stannite-type ZnCu2GeS4
functional: PET-OMAD-S (machine-learned potential)
shear modulus (VRH average): 32.84 GPa
Young's modulus E in the Hill approximation: 86.96 GPa
c11: 107.9 GPa
c12: 69.85 GPa
c13: 69.07 GPa
c33: 109.5 GPa

Bi2O2Se (space group I4/mmm, tetragonal), +2.25% biaxial strain in the (001) plane
functional: DFT-PBEsol
volume per atom: 18.7 A^3/atom
lab value: unstrained Bi2O2Se (I4/mmm): volume 18.49 Å³/atom (diffraction)